DFT results

* LiZn$_3$ (P6$_3$/mmc): PW91 calculated bandgap energy 0.00 eV
* xenotime yttrium(III) phosphate: DFT-PBE calculated bandgap energy 5.89 eV [observed: optical gap = 8.55 eV (powder, 7 K, exciton peak in VUV luminescence excitation spectrum)]